With GW (G0W0@PBE), we obtain for wurtzite ZnO (space group P63mc) (at 7.5 GPa) a computed E_gap of 1.9 eV. As measured, ZnO (hexagonal, P63mc) at ambient pressure has a band gap of 3.3 eV.

With DFT (PBE), we obtain for Li2ICl (space group P4/mmm) a computed E_gap of 4.6 eV.

With r2SCAN0, we obtain for GaB2N2P (space group P3m1) (on the lattice of AlB2N2P) a computed E_gap of 2.3 eV.

With DFT (PBEsol), we obtain for Al3 Ti1 (space group Cmmm) a computed E_gap of 0.0 eV. Measurements on Al3 Ti1 (phase not stated) find a band gap of 0 eV (metallic, no gap).

With optB86b-vdW, we obtain for Ag3 Ta1 (space group Pm-3m) a computed E_gap of 0.0 eV.

Calculations on brucite MgH₂O₂ with GW (G0W0@PBE) yield a computed E_gap of 7.5 eV.

With rev-vdW-DF2, we obtain for Hf2 N2 S1 (space group P-3m1) a computed E_gap of 0.9 eV.

With DFT (PBEsol), we obtain for tetragonal PtS (+3% uniaxial strain along [001]) a computed E_gap of 0.3 eV. When unstrained PtS (P42/mmc) is measured, the optical gap is 0.8 eV (298 K).

Calculations on Ga1 In1 N3 Sc1 (space group P3m1) with HSE06 hybrid DFT yield a computed E_gap of 2.9 eV.

With r2SCAN meta-GGA, we obtain for Ge1 Mo1 W1 (space group R3m) a computed E_gap of 0.0 eV.

With WC, we obtain for zinc-blende AlAs a computed E_gap of 1.3 eV. As measured, it has a band gap of 2.16 eV.

Calculations on rock-salt PbTe (space group Fm-3m) (+1% biaxial strain in the (001) plane) with PBEsol0 yield a computed E_gap of 1.6 eV. As measured, unstrained PbTe (Fm-3m) has a band gap of 0.3 eV (298 K).

With HSE06 hybrid DFT, we obtain for rock-salt PbSe a computed E_gap of 0.7 eV. As measured, it has a band gap of 0.27 eV (halite).

With DFT (PBEsol), we obtain for Cl1 N1 Sr2 (space group R-3m) a computed E_gap of 1.8 eV.

With DFT (PBE), we obtain for trigonal Mg₃Bi₂ a computed E_gap of 0.0 eV. As measured, Mg3Bi2 (amorphous) has a band gap of 0.15 eV (film).

Calculations on alpha-Sn (space group Fd-3m) (at 4 GPa) with MS2 yield a computed E_gap of 0.0 eV. Experiment gives Sn (α (gray tin), Fd-3m) at ambient pressure a band gap of 0.0 eV (zero-gap).

With DFT-LDA, we obtain for BaGe (space group Cmcm) a computed E_gap of 0.0 eV.

With DFT (PBE), we obtain for RuAl (space group R-3m) a computed E_gap of 0.0 eV. In the lab, RuAl (Pm-3m) shows a band gap of 0 eV (metallic, no gap).

Calculations on zinc-blende InP (space group F-43m) (at 8 GPa) with GW (G0W0@PBE) yield a computed E_gap of 1.8 eV. In experiments on InP (zincblende, F-43m) at ambient pressure, the band gap is 1.42 eV (0 K).

Calculations on BN (space group P-6m2) (-4.5% biaxial strain in the (0001) plane) with rev-vdW-DF2 yield a computed E_gap of 4.5 eV. As measured, unstrained BN (P-6m2) has an optical gap of 6.04 eV (deep-UV cryogenic micro-photoluminescence of the exciton).

Calculations on zinc-blende GaAs (+2.4% biaxial strain in the (001) plane) with GW (G0W0@PBE) yield a computed E_gap of 0.9 eV. When unstrained GaAs (zincblende, F-43m) is measured, the band gap is 1.4 eV.

Calculations on periclase (MgO) (-1% biaxial strain in the (110) plane) with GW (G0W0@PBEsol) yield a computed E_gap of 7.4 eV. Measurements on unstrained MgO (NaCl type, Fm-3m) find a band gap of 8.0 eV.

Calculations on wurtzite BeS with HSE06 hybrid DFT yield a computed E_gap of 4.6 eV. Experiment gives BeS (F-43m) a band gap of 5.5 eV.

With HSE06 hybrid DFT, we obtain for H1 In1 O2 (space group Pmn2₁) a computed E_gap of 3.7 eV. In the lab, H1 In1 O2 (Pmn21) shows an optical gap of 3.7 eV (at an unstated temperature, by diffuse reflectance, on a powder).

With PBE0, we obtain for anatase (TiO₂) a computed E_gap of 4.4 eV. In experiments on it, the band gap is 3.2 eV (anatase, bulk).

Calculations on Be (space group P6₃/mmc) (at 10 GPa) with r2SCAN meta-GGA yield a computed E_gap of 0.0 eV. Experiment gives Be (P63/mmc) at ambient pressure a band gap of 0 eV (a metal, no gap).

With GW (G0W0@PBEsol), we obtain for Cl1 La1 O1 (space group P4/nmm) a computed E_gap of 6.5 eV.

With PBE+D3, we obtain for berndtite (SnS₂) (space group P-3m1) (+1.6% biaxial strain in the (0001) plane) a computed E_gap of 0.9 eV. When SnS2 (P-3m1) is measured, the band gap is 2.2 eV (n-type).

With HSE06@PBE, we obtain for HfSiC2 (space group R3m) a computed E_gap of 2.1 eV.

With DFT (PBEsol), we obtain for Ge1 Si2 Sn1 (space group P-4m2) (remark: doubtful: the gap is so narrow that the bands may be crossed or inverted) a computed E_gap of 0.1 eV.

Calculations on tiemannite (HgSe) (at 6 GPa) with PBE+D4 yield a computed E_gap of 0.0 eV. As measured, HgSe (F-43m) at ambient pressure has a band gap of 0.0 eV (zero-gap material).

With DFT (PBE), we obtain for RbYS2 (space group R-3m) (-3% biaxial strain in the (0001) plane) a computed E_gap of 2.0 eV. Experiment gives RbYS2 (R-3m) an optical gap of 4.04 eV (at room temperature, from photoluminescence excitation spectra, on an Eu-doped single crystal).